{"formula": "N2OTi2", "sg": "Cmc2_1", "case": "(010) face, 12.1-Å-thick slab", "xc": "PBE", "IP [eV]": 4.65}
{"formula": "In2PAs", "sg": "R3m", "case": "(11-20) surface, 4.2 Å film", "xc": "r2SCAN", "IP [eV]": 5.44}
{"formula": "C4Ge3Sn", "case": "isolated sheet", "xc": "SCAN", "IP [eV]": 4.93}
{"formula": "wurtzite copper monochloride", "sg": "P6_3mc", "case": "(11-20) face, 7.7-Å-thick slab", "xc": "PBE+D3(BJ)", "IP [eV]": 4.35}
{"formula": "1T-stannic sulfide", "case": "isolated sheet, 2L", "xc": "LDA", "IP [eV]": 6.89, "experiment": "SnS2 (P-3m1): ionisation energy = 6.44 eV (single crystal, 300 K, slight surface contamination, possible band bending, XPS)"}
{"formula": "orthorhombic germanium(II) sulfide", "case": "isolated sheet, 3L", "xc": "rev-vdW-DF2", "IP [eV]": 5.09, "experiment": "GeS (orthorhombic layered, Pnma): ionisation energy = 5.74 eV (XPS)"}
{"formula": "AlAs3Ga2", "sg": "P3m1", "case": "(11-20) face, 4.0-Å-thick slab", "xc": "r2SCAN", "IP [eV]": 5.62}
{"formula": "tantalum(V) oxide", "sg": "Cmmm", "case": "(010) face, 13.0-Å-thick slab", "xc": "PW91", "IP [eV]": 5.37}
{"formula": "Bi2Sb4Se6Te3", "case": "point defect S_Se (next to 3 Sb) in a sheet, 1 out of 12", "xc": "HSE06@PBE", "remark": "doubtful", "IP [eV]": 5.94}
{"formula": "ClFY2", "sg": "R3m", "case": "(11-20) face, 7.4-Å-thick slab", "xc": "LDA", "IP [eV]": 2.47}
{"formula": "chalcopyrite cadmium tin diarsenide", "sg": "I-42d", "case": "(110) face, 6.5-Å-thick slab", "xc": "PBEsol+D3(BJ)", "IP [eV]": 5.02}
{"formula": "BaS2Te", "sg": "P-42_1m", "case": "(100) face, 10.8-Å-thick slab", "xc": "HSE06@PBE", "IP [eV]": 5.63}
{"formula": "CdMgO4Zn2", "sg": "Amm2", "case": "(010) face, 8.0-Å-thick slab", "xc": "HSEsol", "IP [eV]": 5.66}
{"formula": "CaSb2Zn2", "sg": "P-3m1", "case": "(10-11) face, 10.4-Å-thick slab", "xc": "PBE", "IP [eV]": 4.05}
{"formula": "zirconium titanate", "sg": "Pmma", "case": "(100) face, 3.9-Å-thick slab", "xc": "PBEsol", "IP [eV]": 7.12}
{"formula": "Ga6S3SeTe2", "case": "isolated sheet", "xc": "PBEsol", "remark": "doubtful", "IP [eV]": 5.75}
{"formula": "H2KRb", "sg": "R-3m", "case": "(11-20) face, 8.3-Å-thick slab", "xc": "PBE+D3(BJ)", "IP [eV]": 3.33}
{"formula": "Se4TeZn5", "sg": "R3m", "case": "(11-20) face, 6.0-Å-thick slab", "xc": "SCAN", "IP [eV]": 5.71}
{"formula": "Sn2Ge2SeS7", "case": "sheet", "xc": "SCAN", "remark": "doubtful", "IP [eV]": 6.71}
{"formula": "indium monoarsenide", "case": "(110) slab, ~9 Å thick, outermost As replaced by Sb", "xc": "r2SCAN", "IP [eV]": 4.64}
{"formula": "GeCrTe3", "sg": "R-3", "case": "sheet, 1 layer", "xc": "r2SCAN+D3(BJ)", "IP [eV]": 5.13}
{"formula": "orthorhombic Bi2Se3", "sg": "Pnma", "case": "(100) surface, 17.5 Å film", "xc": "PBE+D3(BJ)", "IP [eV]": 5.34}
{"formula": "rock-salt baria", "case": "(001) face, 8.4-Å-thick slab", "xc": "PW91", "IP [eV]": 3.03, "experiment": "BaO (Fm-3m): ionisation energy = 5 eV (photoemission threshold)"}
{"formula": "CaF4Hg", "sg": "Cmmm", "case": "(100) face, 10.9-Å-thick slab", "xc": "PBE", "IP [eV]": 7.78}